Simulation summary

As measured, SrZn2N2 (P-3m1) has a band gap of 1.6 eV (powder). SrZn2N2 (C2/m, monoclinic) was studied in DFT-HSE06, where its calculated least direct gap equals 1.64 eV and its calculated band gap with spin-orbit coupling equals 1.64 eV.
Na3Nd2YTe6 (C2/m) was studied in r2SCAN+rVV10 (remark: 4f levels left out), where its calculated least direct gap equals 1.95 eV, its calculated band gap with spin-orbit coupling equals 1.11 eV and its calculated least direct gap with spin-orbit coupling equals 1.84 eV.